Computed values

Ti4PtGa [I422], +1.6% biaxial strain in the (110) plane | DFT (PBEsol) | mean atomic volume: 16.4 Å3/atom
ordered In0.75Al0.25P0.75As0.25 [P3m1], -0.75% (0001) biaxial strain | r2SCAN+D4 | mean atomic volume: 24.5 Å3/atom
ordered Cd0.5Hg0.5BeTe2 [I-42m] | DFT (PBEsol) | mean atomic volume: 27.8 Å3/atom
RbAuCl4 [P21/c] | r2SCAN meta-GGA | mean atomic volume: 30.4 Å3/atom; vs experimental value: RbAuCl4 (C2/c): volume = 29.33 Å³/atom (diffraction)
CH4N2Te [Pnma] | rVV10 | mean atomic volume: 13.7 Å3/atom
InCoMn2N [P4/mmm], -1% (001) biaxial strain | PET-OMat-S (machine-learned potential) | mean atomic volume: 11.5 Å3/atom
Hg3CdMg2O6 [C2/m] | r2SCAN meta-GGA | mean atomic volume: 14.3 Å3/atom
CoSc2Lu4O12 [P1] | r2SCAN meta-GGA | mean atomic volume: 11.8 Å3/atom
Pd2Ni2Pt4Zn [Imm2] | DFT (PBEsol) | mean atomic volume: 13.7 Å3/atom
Nb2MnIn [P4/mmm], -1% biaxial strain in the (001) plane | MACE-MPA-0 (machine-learned potential) | mean atomic volume: 17.3 Å3/atom
SnPb2Se3 [P-3m1] | r2SCAN meta-GGA | mean atomic volume: 28.8 Å3/atom
K3Ag3SbAs [R3m], at 6 GPa | HSE06 hybrid DFT | mean atomic volume: 25.4 Å3/atom
MgRbSb [P4/nmm] | PBEsol+D3(BJ) | mean atomic volume: 31.3 Å3/atom
In5NAs2Sb2 [R3m] | HSE06 hybrid DFT | mean atomic volume: 28.2 Å3/atom
PbZrO3 (lead zirconate) [Amm2] | vdW-DF | mean atomic volume: 15.5 Å3/atom; vs experimental value: volume = 14.36 Å³/atom (diffraction)
InCaSi [P63/mmc], at 2 GPa | HSE06 hybrid DFT | mean atomic volume: 22.1 Å3/atom
NiCoRu2Sr4Si4 [C2] | r2SCAN meta-GGA | mean atomic volume: 24.2 Å3/atom
La4Sc3InO12 [P-1] | DFT (PBEsol) | mean atomic volume: 13.3 Å3/atom
ordered MgS0.4Se0.2Te0.4 [Cm] | PET-OMAD-S (machine-learned potential) | mean atomic volume: 27.1 Å3/atom
Ag5HCl4 [I4/mmm] | PET-MAD-S 1.6 (machine-learned potential) | mean atomic volume: 19.4 Å3/atom
Nb2Mo5W5 [P2/c], +1% biaxial strain in the (001) plane | HISS | mean atomic volume: 16.1 Å3/atom
Hg2SiSe4 [I-42m] | r2SCAN meta-GGA | mean atomic volume: 28.3 Å3/atom
TiMoReS6 [P3m1], at 2 GPa | rVV10 | mean atomic volume: 17.9 Å3/atom
SiS2 [P63/mmc] | rev-vdW-DF2 | mean atomic volume: 18.0 Å3/atom; vs experimental value: SiS2 (I-42d): volume = 21.34 Å³/atom (diffraction)
Co4PdPt3 [P4mm] | EAM (force field) | mean atomic volume: 12.9 Å3/atom
TeAs2 [P-3m1], at 1.5 GPa | r2SCAN+D4 | mean atomic volume: 24.1 Å3/atom
C3H5N9 [P-1], -3% (001) biaxial strain | HSE06+D3 | mean atomic volume: 9.5 Å3/atom; vs experimental value: unstrained C3H5N9 (P-1): volume = 9.92 Å³/atom (150 K, diffraction)
Mg3Ag2P2S [P4/mmm] | DFT (PBEsol) | mean atomic volume: 17.6 Å3/atom
Pd6TiZr2Hf3 [Cmm2] | HSE06 hybrid DFT | mean atomic volume: 18.0 Å3/atom
NbWMo4 [Cmmm] | DFT (PBEsol) | mean atomic volume: 15.7 Å3/atom
Sr2Cu2CdO2Se2 [I4/mmm] | GAM | mean atomic volume: 19.9 Å3/atom
Ti2Co4CuRh [P4/mmm], at 2.5 GPa | DFT (PBEsol) | mean atomic volume: 11.5 Å3/atom